Simulation summary

DFT (PBEsol) gives BC8 C a volume of 5.5 Å³ per atom. Measurements on C (Fd-3m) find a volume of 5.67 Å³/atom (323 K, diffraction).
r2SCAN meta-GGA gives ordered In$_{0.5}$Al$_{0.5}$P$_{0.5}$Sb$_{0.5}$ (P2$_1$/m) (-1% biaxial strain in the (001) plane) a density of states within about 0.2 eV of the Fermi level of 0.280 states/eV per atom, an energy relative to the unstrained cell of 1.550 meV/atom and a mean in-plane stress, positive in tension of -1.093 GPa.
PET-OMat-S (machine-learned potential) predicts that MnFe$_8$Pt$_2$Ni (Pmm2) has a lowest optical phonon at the zone centre (negative if imaginary) of 69.54 cm⁻¹.
DFT (PBEsol) predicts that TlIrCrO$_6$ (P312) (remark: doubtful) has a net magnetic moment of 0.01 μB per atom.
r2SCAN meta-GGA gives Au$_3$Ni$_4$In$_2$ (C2/m) (-1% biaxial strain in the (001) plane) a lattice constant a of 7.945 Å, a lattice constant b of 4.062 Å, a lattice constant c of 8.278 Å, a density of 13.26 g/cm³, a mean distance to the nearest neighbour of 2.636 Å and a shortest distance from In to its first shell of neighbours of 2.655 Å.
DFT (PBEsol) predicts that Sr$_2$LaNbO$_6$ (C2/m) has a formation energy of -3.13 eV per atom.
r2SCAN meta-GGA gives CdPb$_2$SnS$_4$ (C2/m) (remark: doubtful) a mean electronic relative permittivity of 14.02 and a long-wavelength refractive index (mean over directions) of 3.744.
rev-vdW-DF2 predicts that ordered SbScSe$_{1.5}$Te$_{1.5}$ (R3m) (-0.5% biaxial strain in the (0001) plane) has a calculated smallest direct gap of 0.523 eV.
r2SCAN meta-GGA gives Ag$_2$ZnGa$_2$S$_5$ (Cm) a density of 4.579 g/cm³, a mean distance to the nearest neighbour of 2.323 Å, a lattice constant a of 20.08 Å, a lattice constant b of 3.773 Å, a lattice constant c of 5.807 Å and a β of the conventional cell of 106.8 °.
DFT-LDA predicts that Rb4HfSe4 (I-42m) (+1.5% biaxial strain in the (001) plane) has a calculated smallest direct gap of 1.973 eV.
DFT-LDA gives Mg$_3$SSe$_2$ (Immm) a calculated band gap of 1.84 eV.
r2SCAN meta-GGA gives RbAgC$_2$ (P4$_2$/mmc) a median energy of the optical transitions of 6.205 eV.
DFT (PBEsol) gives Sr2Ag2PSb (P-6m2) a density of states within about 0.2 eV of the Fermi level of 0.070 states/eV per atom, a shear modulus (Hill average) of 32.28 GPa, a Young's modulus (Hill average) of 80.84 GPa, an elastic constant C11 of 128.3 GPa, an elastic constant C12 of 55.12 GPa and an elastic constant C13 of 25.74 GPa.
r2SCAN meta-GGA gives ordered Hg$_{0.375}$Mg$_{0.625}$S$_{0.875}$Se$_{0.125}$ (P3m1) a mean electron effective mass of 0.20 electron masses.
PET-OMat-S (machine-learned potential) predicts that V$_2$InO$_6$ (C2/m) has a shear modulus (Hill average) of 59.56 GPa, a Young's modulus (Hill average) of 154.6 GPa, a Poisson's ratio (Hill average) of 0.298, a longitudinal speed of sound in a polycrystal of 6.550 km/s, a transverse speed of sound in a polycrystal of 3.515 km/s and an elastic Debye temperature of 510.9 K.
DFT (PBEsol) gives Ba$_3$Ga$_2$Ge$_2$ (Immm) a calculated band gap of 0.00 eV.